crystal & space group & system & functional & remark & result \\
\hline
ordered Hg0.2Cd0.8S & I-4, tetragonal & - & the study of doping limits (r2SCAN+rVV10, against HSE06's band edges) & - & VBM-referenced Fermi energy at the hole-doping limit 0.19 eV; n-type Fermi-level pinning position below the conduction band edge -0.43 eV \\
NaBi5O8 & P-1 & - & r2SCAN meta-GGA & - & cell volume per atom 18 A^3/atom \\
Ge1 Mg6 O8 & Fm-3m, cubic & - & HSE06 hybrid DFT & - & calculated band-gap energy 6.2 eV \\
O11 Ta2 W2 & R-3m, rhombohedral & - & DD-r2SCANH with spin-orbit coupling & - & calculated band-gap energy 5.2 eV \\
H2 Mg1 O6 Se2 & P21/c, monoclinic & - & r2SCAN+rVV10 & - & incompressibility 44 GPa \\
Si1 Sn1 Te3 & P-31m, trigonal & - & r2SCAN+rVV10 & - & modulus of rigidity 12 GPa; elastic modulus (E) 32 GPa \\
Cr3Si4 & I4/mmm & (110) surface, no spin & DFT (PBEsol) & - & vacuum work function 4.5 eV \\
RuSn & Pm-3m & - & r2SCAN meta-GGA & - & cell volume per atom 17 A^3/atom \\
Pb2MgO3 & Pnma & (103) surface & r2SCAN meta-GGA & - & specific surface energy 0.4 J/m2 \\
Ba2 Hf3 S8 & C2/m, monoclinic & - & G0W0 with spin-orbit coupling & - & calculated band-gap energy 3.1 eV \\
F6 Mg1 Sn1 & R-3, rhombohedral & - & a hybrid's calculation of manganese's light (HSE06 ΔSCF on r2SCAN+U's structure, scaled to measurement) & - & Mn²⁺ emission energy 2.251 eV \\
Bi1 O6 Y3 & R-3, rhombohedral & Pd_Y & r2SCAN, against HSE06's band edges & - & depth of the donor charge transition level from the CBM 2.73 eV \\
Al5 Ba5 Sn1 & P-6m2, hexagonal & (0001) surface plane & RPBE & - & C adsorption energy (RPBE) 2.98 eV \\
Bi1 Ca1 O3 & P21/c, monoclinic & (010) surface plane & band alignment in G0W0 (on r2SCAN's bands) & about 0.6 eV less on a face of like energy; the crystal distorts in a learned potential & lower of the G0W0 driving forces for HER and OER on the most stable facet at pH 7 0.19 eV \\
O7 Si2 Ti2 & C2/m, monoclinic & - & HSE06 hybrid DFT & - & cell volume per atom 11 A^3/atom \\
Cr1 Nb1 O6 Ti1 & P42nm, tetragonal & (110) surface plane & r2SCAN+U+rVV10 & - & ionization potential (IP) 6.4 eV \\